DFT results

Be2SnZn2Te5 [Imm2] by optB88-vdW => E_f -0.3 eV/atom
CrB-type VB, +2.4% biaxial (100) strain at constant perpendicular cell length by PET-OMAD-S (machine-learned potential) => energy difference ΔE with respect to the unstrained lattice 20.08 meV per atom, mean biaxial stress (tension positive) 14.29 GPa
MgYCuGa [F-43m, no. 216] by GGA-PBEsol (remark: without LO-TO splitting) => ω_max(Γ) 231 1/cm
Ag3AuTe2 [R32, no. 155] by TPSSh => calculated band gap 1.6 eV [lab value: Ag3AuTe2 (cubic petzite, I4132): band gap = 0.58 eV (powder, 300 K, UV-Vis-NIR diffuse reflectance)]
chalcopyrite CuBSe2, -4.5% equibiaxial strain in (100) by GGA-PBEsol => atomic volume 16 Å³ per atom
Ga2SbSe4 [I4/m, no. 87], in the Ga2SbS4 lattice by GGA-PBEsol (remark: without LO-TO splitting) => ω_max(Γ) 289 1/cm
Zn2Al2Se5 [P-3m1] by r2SCAN+D3(BJ) => atomic volume 22 Å³ per atom
IrPtCu6 [P4/mmm, no. 123] by PET-MAD-S 1.6 (machine-learned potential) => K0 170 GPa
rhombohedral Sb [R-3m, no. 166], under +2.25% shear between [1-100] and [0001] by PET-OMAD-S (machine-learned potential) => minimum optical phonon frequency ω_min at the Γ point (imaginary modes negative) 86.35 1/cm
theta-MnN [I4/mmm, no. 139], +1.6% equibiaxial strain in (001) by SCAN => average DOS within approximately ±0.4 eV of the Fermi level 0.299 states/eV per atom, maximum site-projected spin moment 3.633 μB [lab value: unstrained MnN (theta-MnN, tetragonally distorted NaCl type, I4/mmm): ordered moment = 3.3 μB (for Mn, 300 K, neutron powder diffraction)]
Ta4ZrRh [P4/mmm, no. 123] by TM => atomic volume 18 Å³ per atom
ZnHOF [Cm, no. 8] by r2SCAN meta-GGA => static k value 7
ordered Sc0.75Ga0.25N [I4/mmm, no. 139], in the Sc3InN4 lattice by r2SCANh => calculated lowest direct band-gap energy E_dir 1.675 eV
wurtzite BeO [P63mc], -2% biaxial strain in the (10-10) plane by r2SCAN meta-GGA => energy difference ΔE with respect to the unstrained lattice 9.550 meV per atom, mean biaxial stress (tension positive) -10.91 GPa
Cd2SnO4 [C2/m, no. 12] by EV93 => calculated lowest direct band-gap energy E_dir 1.032 eV
CaMnF6 [R-3], +1% biaxial strain in the (0001) plane by GGA-PBEsol => atomic volume 15 Å³ per atom
Li2GeSe3 [Imm2, no. 44], +2% equibiaxial strain in (001) by DD-RSH-CAM => calculated band gap 2.1 eV
D022 TaPt3 [I4/mmm, no. 139] by PET-MAD-S 1.6 (machine-learned potential) => atomic volume 16 Å³ per atom [lab value: TaPt3 (Pmmn): volume = 15.39 Å³/atom (diffraction)]
B20 CoSi, -1.2% uniaxial deformation along [110] by GGA-PBEsol => energy difference ΔE with respect to the unstrained lattice 1.612 meV per atom, uniaxial stress σ (positive in tension) -4.098 GPa
RbZnP [P-6m2, no. 187] by MS1 => E_f -0.4 eV/atom
zinc-blende SrO by r2SCAN meta-GGA => atomic volume 22 Å³ per atom [lab value: SrO (Fm-3m): volume = 14.99 Å³/atom (diffraction)]
Cu2Sn3 [P-3m1] by DFT-LDA => calculated band gap 0.0 eV
Ni5PtCo2 [I4/mmm, no. 139] by r2SCAN meta-GGA => net magnetic moment μ 1.0 μB/atom
Y2LiSi2 [P4/mbm] by r2SCAN meta-GGA => phonon resistivity ρph perpendicular to c at T = 300 K 47.69 μΩ-cm, ρc (phonon-limited, 300 K) 81.70 μΩ-cm, dimensionless electron–phonon coupling λel-ph 0.503, average distance an electron travels between collisions at 300 K 3.774 nm
CaNiC2 [Amm2] by GGA-PBEsol => average DOS within approximately ±0.2 eV of the Fermi level 0.178 states/eV per atom, mean Fermi speed 2.072 10⁵ m/s, Voigt–Reuss–Hill shear modulus 79.85 GPa, Young's modulus (Voigt–Reuss–Hill average) 196.7 GPa, VRH Poisson's ratio 0.232, speed of sound (longitudinal, polycrystalline) 7.392 km/s
TaNbCSe2 [C2/m] by r2SCAN+D3(BJ) (remark: without LO-TO splitting) => ω_max(Γ) 612 1/cm
BaCaLaNbO6 [Cm, no. 8] by r2SCAN+D3(BJ)-ATM (remark: doubtful) => CBM effective mass 1.85 m0
BaMgSiSn2 [I-4m2, no. 119] by MS2 => calculated band gap 0.0 eV
TaSiGe [P4/nmm, no. 129] by PET-OMAD-S (machine-learned potential) => elastic stiffness coefficient c44 102.3 GPa, VRH Poisson's ratio 0.260, speed of sound (longitudinal, polycrystalline) 5.341 km/s, polycrystalline shear wave velocity 3.042 km/s, Debye temperature from elastic constants 400.8 K
SrAg2S2 [P-3m1] by HLE16 => hole effective mass (harmonic mean over directions) 0.636 m0
TaVC [P31m, no. 157] by GGA-PBEsol => E_f -0.5 eV/atom
YN [P6_3/mmc, no. 194], under +3% shear between [1-100] and [11-20] by GGA-PBEsol => energy difference ΔE with respect to the unstrained lattice 0.862 meV per atom, shear stress τ 0.549 GPa